EuCuSF [P4/nmm, No. 129] by PBEsol -> a-axis length 3.834 angstrom, lattice parameter c 8.467 angstrom, ρ$_{calc}$ 7.112 g/cm3, mean nearest-neighbor separation 2.415 angstrom; vs measured: a = 3.947, c = 8.643 Å
BaPbZr$_{2}$O$_{6}$ [Amm2, No. 38], keeping the BaPbTi$_{2}$O$_{6}$ lattice by revTPSS -> m$_{e}$* 0.72 m0
Zr$_{2}$NiSi [Pmmn, No. 59] by PET-MAD-S 1.6 (machine-learned potential) -> mean atomic volume 17.5 Å³ per atom
KBiHfTiO$_{6}$ [F-43m, No. 216] by GW (G0W0 from PBE) -> computed smallest valence-to-conduction band gap at the same k-point 1.797 eV
C17H10FN3O2 [P-1] by rVV10 -> mean atomic volume 9.7 Å³ per atom; vs measured: volume = 10.26 Å³/atom (293 K, diffraction)
VWAl [P3m1, No. 156] by MACE-MPA-0 (machine-learned potential) -> minimum optical phonon frequency ω$_{min}$ at the Γ point (imaginary modes negative) 164.8 cm-1
RhCu$_{2}$Al$_{4}$ [Cmmm, No. 65] by HSEsol -> DOS near E$_{F}$ (about ±0.2 eV) 0.195 states/eV per atom
Sr$_{2}$In$_{6}$Cd [P-3m1, No. 164] by HSE06 -> DOS near E$_{F}$ (about ±0.2 eV) 0.381 states/eV per atom
RaAs2O6 [P-31m] by PET-MAD-S 1.6 (machine-learned potential) -> Hill shear modulus 54.90 GPa, Young's modulus (Voigt–Reuss–Hill average) 140.6 GPa, C$_{11}$ 225.8 GPa, C$_{12}$ 80.49 GPa, C$_{13}$ 60.98 GPa, C$_{33}$ 137.3 GPa
K$_{2}$AuCuSe$_{2}$ [C2/m, No. 12], +0.75% biaxial strain parallel to (010) by HSE06 -> a-axis length 15.13 angstrom, cell length b 4.887 angstrom, lattice parameter c 5.320 angstrom, ρ$_{calc}$ 4.194 g/cm3, mean nearest-neighbor separation 2.675 angstrom, shortest K–neighbor distance in the first coordination shell 3.360 angstrom
L12 Pt3Ge [Pm-3m] by HSE06 -> computed energy band gap 0.00 eV
C$_{8}$H$_{6}$O$_{4}$S$_{2}$W [P-1, No. 2], external pressure of 3 GPa by rev-vdW-DF2 -> hole conductivity effective mass (directional harmonic mean) 3.483 m0
NbO$_{2}$ [I4$_{1}$/amd, No. 141], under biaxial strain of +3% in the (001) plane, other dimensions fixed by LDA -> computed energy band gap 0.00 eV; vs measured: unstrained NbO2 (I41/a): band gap = 0.88 eV
ordered ScSe$_{0.2}$S$_{0.8}$ [R-3m, No. 166] by r²SCAN -> a-axis length 3.716 angstrom, lattice parameter c 45.62 angstrom, ρ$_{calc}$ 3.944 g/cm3, mean nearest-neighbor separation 2.606 angstrom
PdPtNi$_{6}$ [P-6m2, No. 187], collinear AFM, moments changing sign from one (0001) plane to the next by WC (remark: doubtful: the run may have ended in a false, metastable or unconverged electronic or spin state) -> DOS near E$_{F}$ (about ±0.2 eV) 3.004 states/eV per atom, largest local magnetic moment (spin contribution) 0.000 Bohr magnetons
V$_{5}$Ge$_{3}$ [P6$_{3}$/mcm, No. 193], [1-100] axis strained uniaxially by -2% by PBEsol -> mean atomic volume 13.6 Å³ per atom; vs measured: unstrained V5Ge3 (P63/mcm): volume = 14.23 Å³/atom (diffraction)
BaAlGeH [P3m1], +1.5% uniaxial strain along [0001] by PET-OMAD-S (machine-learned potential) -> mean atomic volume 21.0 Å³ per atom; vs measured: unstrained BaAlGeH (P3m1): volume = 21.32 Å³/atom (300 K, diffraction)
Cu$_{2}$RhAl$_{3}$ [P4/mmm, No. 123] by LDA+SOC -> DOS near E$_{F}$ (about ±0.2 eV) 0.359 states/eV per atom
Na2AgCuTe2 [P-6m2] by PBEsol -> Hill shear modulus 15.78 GPa, Young's modulus (Voigt–Reuss–Hill average) 40.82 GPa, C$_{11}$ 100.2 GPa, C$_{12}$ 53.14 GPa, C$_{13}$ 14.55 GPa
Ti7Pb4 [R-3m] by MACE-MPA-0 (machine-learned potential) -> minimum optical phonon frequency ω$_{min}$ at the Γ point (imaginary modes negative) -68.64 cm-1
2H-NbS2 [P63/mmc], +2.25% biaxial strain in the (0001) plane, other dimensions held by rev-vdW-DF2 -> DOS near E$_{F}$ (about ±0.2 eV) 0.991 states/eV per atom, elastic strain energy 13.16 meV/atom, ⟨σ$_{∥}$⟩ (tension positive) 5.008 GPa
Cd$_{2}$SnZn$_{2}$Te$_{5}$ [P1, No. 1], Cm configuration, 37% heteroatomic pairs by PET-MAD-S 1.6 (machine-learned potential) -> mean atomic volume 33.7 Å³ per atom
Ta$_{2}$O$_{5}$ [C2/m, No. 12], external pressure of 3 GPa by r²SCAN -> mean atomic volume 13.3 Å³ per atom; vs measured: Ta2O5 (Pmmm) at ambient pressure: volume = 12.73 Å³/atom (diffraction)
NiPd$_{4}$In [Cmmm, No. 65] by PBEsol+SOC -> total magnetic moment per atom 0.12 Bohr magnetons per atom
Ni$_{4}$AgCu [Amm2, No. 38] by HSE06 -> computed energy band gap 0.00 eV
AgBC$_{4}$N$_{4}$ [P-43m, No. 215], uniaxially strained by +1.6% along [001], zero transverse strain by HSE06 -> computed energy band gap 6.11 eV
Au2CuGa [P4/mmm] by HSE06 -> formation energy from the elements -0.14 eV per atom
Ca2Ni3CuGaSi [P3m1] by PBEsol -> formation energy from the elements -0.42 eV per atom
AgTeS$_{2}$ [Pmn2$_{1}$, No. 31], external pressure of 3 GPa by HSE06 -> mean atomic volume 22.7 Å³ per atom
stannite Cu$_{2}$ZnGeSe$_{4}$ [I-42m, No. 121], -1% biaxial strain parallel to (100) by HSE06 -> computed smallest valence-to-conduction band gap at the same k-point 0.868 eV, elastic strain energy 1.117 meV/atom, ⟨σ$_{∥}$⟩ (tension positive) -0.815 GPa; vs measured: unstrained Cu2ZnGeSe4 (I-4): band gap = 1.38 eV (powder, diffuse reflectance)
Ti$_{2}$Cu$_{3}$ [I4/mmm, No. 139], +0.5% biaxial strain parallel to (001) by PBEsol -> a-axis length 3.106 angstrom, lattice parameter c 13.90 angstrom, ρ$_{calc}$ 7.092 g/cm3, mean nearest-neighbor separation 2.578 angstrom, shortest Cu–neighbor distance in the first coordination shell 2.524 angstrom, maximum first-shell Cu–neighbour separation r$_{max}$ 3.106 angstrom; vs measured: unstrained Ti2Cu3 (I4/mmm): a = 3.13, c = 13.95 Å
Cu2GeP2 [I-42d] by PET-OMAD-S (machine-learned potential) -> minimum optical phonon frequency ω$_{min}$ at the Γ point (imaginary modes negative) -81.42 cm-1